Computed values

Crystal & Space group & Case & Method & Remark & Result & expt. \\
\hline
ordered Ta$_{0.6}$Nb$_{0.4}$Ru & P4/mmm, tetragonal & - & LDA & - & DOS within ~0.2 eV of E$_F$ 1.009 states/eV per atom & - \\
Mn$_2$P & P$\bar{6}$2m, hexagonal & ferromagnetic & PBE & - & spin polarisation of the electronic states near the Fermi level 41.45 %; maximum site-projected spin moment 2.570 μ_B & Mn2P (hexagonal, P-62m): ordered moment 1.68 μB (for Mn, 4.2 K, Mn II site) \\
TaN & I4$_1$md, tetragonal & -1% isotropic strain within the (110) plane & PET-OMat-S (machine-learned potential) & - & cell volume per atom 10.8 Å³/atom & unstrained TaN (P6/mmm): volume 11.31 Å³/atom (diffraction) \\
InCo & Pm$\bar{3}$m, cubic & - & PBEsol & - & B$_0$ 150 GPa & - \\
NiCoPd & I4mm & - & MACE-MPA-0 (machine-learned potential) & - & lowest zone-centre optic mode frequency (negative when imaginary) 127.8 cm^-1 & - \\
BaMn2B2O7 & P1 & - & PBE+U & - & maximum site-projected spin moment 3.960 μ_B & - \\
HfSn$_2$N$_4$ & P2$_1$/m, monoclinic & under 5 GPa pressure & MACE-MPA-0 (machine-learned potential) & - & cell volume per atom 15.3 Å³/atom & - \\
Ti$_3$Ta$_3$C$_4$Si$_2$ & P3m1, trigonal & (0001)-plane biaxial strain: +1.6%, cell clamped out of plane & PBE & - & mean nearest-neighbour (NN) spacing 2.265 angstrom; minimum first-shell coordination distance d$_{min}$ of Ta 2.186 angstrom; maximum first-shell bond length around tantalum 2.259 angstrom & - \\
ZrSnO$_4$ & P$\bar{4}$m2, tetragonal & - & LDA & - & calculated E$_g$^dir 1.707 eV & - \\
RuCrCl6 & - & sheet & r²SCAN & - & electron work function 6.11 eV & - \\
Ni$_6$AuCu$_2$Sn$_3$ & P$\bar{3}$m1, trigonal & - & LAK & - & calculated band gap 0.00 eV & - \\
alpha-BaSnP$_2$O$_8$ & - & -4.5% [010] uniaxial strain, lateral dimensions fixed & PBE & - & lowest zone-centre optic mode frequency (negative when imaginary) -54.68 cm^-1; mean clamped-ion dielectric constant 2.941; orientationally averaged refractive index in the long-wavelength limit 1.715 & - \\
In$_3$Ga$_2$AlN$_6$ & P3m1, trigonal & - & PBE0@PBE & - & calculated band gap 2.13 eV & - \\
HfTiCSi & Pmn2$_1$, orthorhombic & +1.2% isotropic strain within the (001) plane & PET-OMAD-S (machine-learned potential) & - & ΔE vs. the undeformed cell 4.829 meV atom⁻¹; direction-averaged in-plane stress σ$_{ip}$ (positive for tension) 4.791 GPa & - \\
FeCoPd$_2$ & I$\bar{4}$m2, tetragonal & - & MACE-MPA-0 (machine-learned potential) & - & VRH shear modulus G 58.24 GPa; VRH Young's modulus 157.3 GPa; elastic modulus C$_{11}$ 206.6 GPa; elastic modulus C$_{12}$ 175.5 GPa; elastic modulus C$_{13}$ 142.8 GPa; elastic modulus C$_{33}$ 241.5 GPa & - \\
Ba$_2$VCrO$_6$ & P4/mmm, tetragonal & - & r²SCAN & - & DOS within ~0.2 eV of E$_F$ 0.286 states/eV per atom; spin polarisation of the electronic states near the Fermi level 87.46 %; maximum site-projected spin moment 2.067 μ_B & - \\
LiYSe$_2$ & R$\bar{3}$m, rhombohedral & - & PBEsol & - & crystal density 4.736 g/cm³; mean nearest-neighbour (NN) spacing 2.803 angstrom; unit-cell parameter a 4.012 angstrom; cell length c 19.16 angstrom; mean distance between the yttrium site and the 6 closest atoms 2.833 angstrom & - \\
K$_4$BeP$_2$ & R$\bar{3}$m, rhombohedral & - & PBEsol & - & cell volume per atom 31.3 Å³/atom & volume 32.36 Å³/atom (diffraction) \\
InGaNSb & P3m1, trigonal & +0.5% isotropic strain within the (0001) plane & LDA & doubtful & mean Fermi speed 4.214 10⁵ m/s & - \\
Ca$_3$ZrOsO$_7$ & I4mm, tetragonal & - & SevenNet-0 (machine-learned potential) & without LO-TO splitting & highest-frequency Γ mode without LO–TO splitting 707 cm^-1 & - \\
LaNd$_3$Mn$_4$O$_{12}$ & Pm, monoclinic & - & PBE+U & - & cell volume per atom 12.5 Å³/atom & - \\
LiAgO$_2$ & C2/m, monoclinic & under 10 GPa pressure & PBEsol & - & unit-cell parameter a 5.472 angstrom; unit-cell edge length b 2.889 angstrom; cell length c 5.497 angstrom; crystal density 6.320 g/cm³; mean nearest-neighbour (NN) spacing 1.980 angstrom & - \\
AlCrCSi & R3m, rhombohedral & under 6 GPa pressure & PBE & - & DOS within ~0.2 eV of E$_F$ 0.601 states/eV per atom; mean Fermi speed 2.620 10⁵ m/s; spin polarisation of the electronic states near the Fermi level 2.38 %; maximum site-projected spin moment 0.506 μ_B & - \\
Na3As-type Na$_3$P & - & - & HSEsol & - & calculated band gap 1.07 eV & - \\
Co3Ni3P2As4 & Cm & +0.8% biaxial strain in the (010) plane & MACE-MPA-0 (machine-learned potential) & - & ΔE vs. the undeformed cell 0.864 meV atom⁻¹; direction-averaged in-plane stress σ$_{ip}$ (positive for tension) 1.239 GPa & - \\
ScTlMo2O8 & P-3m1 & +2.4% uniaxial strain along [0001] & GLLB-SC & doubtful & reciprocal of the direction-averaged inverse hole effective mass 1.780 m_e & - \\
YNi2B2C & I4/mmm & +2% biaxial strain in the (001) plane & PBE & - & cell volume per atom 11.1 Å³/atom & - \\
LiSbSe$_2$ & - & free-standing 2D crystal, in-plane ε$_{xx}$ = ε$_{yy}$ = +2% & revTPSS & - & ΔE vs. the undeformed cell 7.084 meV atom⁻¹; average in-plane stress σ$_{2D}$ (+ tensile, − compressive) 2.696 N/m & - \\
MnNiBi2 & P-3m1 & - & r²SCAN & doubtful & mean Fermi speed 5.369 10⁵ m/s & - \\
AgNbP2 & R-3m & - & PBEsol & - & cell volume per atom 16.4 Å³/atom & - \\
GeZrO$_3$ & Amm2, orthorhombic & - & PBEsol & - & cell volume per atom 13.9 Å³/atom & - \\
SnMoS$_4$ & P3m1, trigonal & - & r²SCAN & - & DOS within ~0.2 eV of E$_F$ 0.226 states/eV per atom & - \\